First-principles data

crystal & symmetry & system & method & remark & result & lab value \\
\hline
monoclinic Al₂As₃GaInSb & Cm, #8 & - & MACE-MPA-0 (machine-learned potential) & - & formation energy -0.30 eV per atom & - \\
zinc-blende InP & F-43m & (110) surface, 8.4 Å film & HSE06@PBE & - & computed band gap 1.84 eV & bulk InP (zincblende, F-43m): band gap 1.34 eV (300 K, direct) \\
rhombohedral Al₄Mg(101̄1) slab & R3̄m, #166 & 7.6 Å slab & PBE & - & mean nearest-neighbor separation 2.751 Å; separation of the film's two opposite outermost atomic planes 6.263 Å; shortest interatomic distance d_min 2.697 Å & - \\
cubic strontium titanium oxide & - & - & PBEsol & - & average ε_∞ 6.360; zero-frequency electronic refractive index (directional average) 2.522; linear birefringence (e-ray index minus o-ray index) 0.000 & electronic permittivity 6.1 (refractive index squared), refractive index 2.41 (visible light); SrTiO3 (phase not stated): size of the birefringence 0.001 (single crystal, 99% 18O-substituted, ferroelectric, approximate low-temperature maximum, zero field, rotating analyzer) \\
hexagonal ordered Ge₀.₇₅Si₀.₂₅ & P6₃mc, #186 & Al(Ge) center (next to 1 Ge and 3 Si), 16.7% Al doping, -1.6% biaxial strain in the (0001) plane & r2SCAN & doubtful & net magnetic moment of the simulation cell (spin only) 0.266 μB; largest local spin magnetic moment μ_spin 0.054 μB & - \\
rhombohedral Al₃N₈V₃ & R3, #146 & Sn(Al) center, 1 in every 6 substituted & rSCAN & - & computed gap between the highest occupied and lowest unoccupied levels 0.000 eV & - \\
orthorhombic Co₂NiSi₆ & Immm, #71 & Si(Co)× center, supercell size: 36 atoms & r2SCAN & - & DOS within ~0.4 eV of E_F 0.212 states/eV per atom & - \\
monoclinic GeSi₅ & Cm, #8 & P(Si) center (site 1 of 10), 1 in every 30 substituted & GFN1-xTB (tight binding) & - & computed widest band gap in the vicinity of the Fermi level 0.332 eV; computed gap between the highest occupied and lowest unoccupied levels 0.000 eV & - \\
monoclinic ordered Ge₂.₅Si₀.₅N₄ & Pm, #6 & V(N)× center (site 3 of 8), supercell size: 28 atoms & LAK & - & computed gap between the highest occupied and lowest unoccupied levels 0.000 eV & - \\
cubic cerium monotelluride (CeTe) & Pm3̄m, #221 & (110) face, 8.0 Å slab & LDA & - & surface energy γ 0.78 J m-2 & - \\
trigonal ordered Zr₀.₅Ti₀.₅S₂ & P3̄m1, #164 & V(Ti)× center, relative to the pure elements, supercell of 24 atoms & SCAN & doubtful: it includes the strain energy of another functional's geometry & formation energy E_f 8.07 eV & - \\
monoclinic Bi₄GeS₈Sn & C2/m, #12 & atomically thin sheet, 1 layer thick & HSE06 & - & electron affinity 5.20 eV & - \\
tetragonal Mn₂NiZn(110) slab & P4/mmm, #123 & 4.1 Å slab & PET-OMat-S (machine-learned potential) & - & surface energy γ 1.53 J m-2 & - \\
monoclinic tellurium (Te) & C2, #5 & As(Te) center (site 2 of 2), doped at 1 in 24, biaxially strained by +1.5% in the (112̄0) plane & r2SCAN+rVV10 & doubtful: it includes the strain energy of another functional's geometry & ΔE_sub 0.59 eV & - \\
cubic yttrium hexaboride (YB₆) & Pm3̄m, #221 & La(Y) center, 1 in every 8 substituted & r2SCAN & - & DOS within ~0.4 eV of E_F 0.121 states/eV per atom & - \\
tetragonal ordered Si₂.₅Ge₀.₅N₄ & I4̄, #82 & - & PBEsol & - & highest zone-center phonon frequency of the computed cell 935.6 cm⁻¹; ΔH_mix relative to Si₃N₄ (I4̄3d) and Ge₃N₄ (I4̄3d) 3.389 meV per atom & - \\
wolframite-type ScTaO4 & P2/c & - & PBEsol & - & V/N 11.6 A^3/atom & - \\
tetragonal gallium orthophosphate (GaPO₄) & I4̄, #82 & (100) face, 10.0 Å slab & HSE06@PBE & - & computed smallest valence-to-conduction band gap at the same k-point 4.977 eV & bulk GaPO4 (P3121): band gap 7.1 eV \\
tetragonal Co₅Fe₂NiPt₈ & I4̄2m, #121 & - & PBE & - & formation energy -0.08 eV per atom & - \\
hexagonal zirconium(III) chloride (ZrCl₃) & P6₃/mcm, #193 & - & rev-vdW-DF2 & doubtful & DOS within ~0.4 eV of E_F 0.691 states/eV per atom & - \\
TaRuN & P4/nmm & (100) surface, 4.5 Å film & PBEsol & doubtful: it includes the strain energy of another functional's geometry & surface energy γ 3.21 J m-2 & - \\
zinc-blende aluminium phosphide(110) slab & - & 11.6 Å slab & HSE06 & - & IP 6.27 eV & - \\
rhombohedral HgMgSeTe & R3m, #160 & I(Te) center (next to 3 Hg and 1 Mg), 1 in every 8 substituted & PBE+D3 & doubtful: it includes the strain energy of another functional's geometry & ΔE_sub -0.06 eV & - \\
Ge3Si3N8 & R3 & neutral N interstitial, 28-atom cell & HSE06@PBE & - & computed gap between the highest occupied and lowest unoccupied levels 2.018 eV; net magnetic moment of the simulation cell (spin only) 1 μB; largest local spin magnetic moment μ_spin 0.164 μB & - \\
Co3Ni2Cu & P-3m1 & - & PW91 & - & formation energy 0.01 eV per atom & - \\
orthorhombic ordered PtGe₀.₅Si₀.₅(100) slab & Pmn2₁, #31 & 3.6 Å slab & RPBE & - & computed band gap 0.00 eV & - \\
monoclinic Ba₃CdFe₂O₆ & C2/m, #12 & - & PBE & - & mean separation ⟨d⟩ between barium and its 8 closest neighbors 2.817 Å & - \\
orthorhombic AgAs₂CuTe₂ & Pmn2₁, #31 & Br(Te) center (next to 3 Ag and 1 As), 1 in every 8 substituted & PBEsol & doubtful: it includes the strain energy of another functional's geometry & ΔE_sub -0.06 eV & - \\
rhombohedral Au₂In₃Sb & R3m, #160 & V(Au)× center (next to 7 In and 1 Sb), 24-atom supercell, +2% in-plane biaxial strain, (0001)-oriented in the ordered crystal's frame, pure-element reservoirs & optB88-vdW & doubtful: it includes the strain energy of another functional's geometry & formation energy E_f 0.38 eV & - \\
Sn & Cmce & (001) surface, 9.7 Å film & PBE & doubtful & DOS within ~0.2 eV of E_F 0.567 states/eV per atom & - \\
AlIn₂Se₃ & - & atomically thin sheet & PBE+D3 & doubtful: it includes the strain energy of another functional's geometry & formation energy -0.55 eV per atom & - \\
TiCoNiSi6 & I4mm & (100) surface, 5.5 Å film & r2SCAN+rVV10 & - & computed band gap 0.00 eV & - \\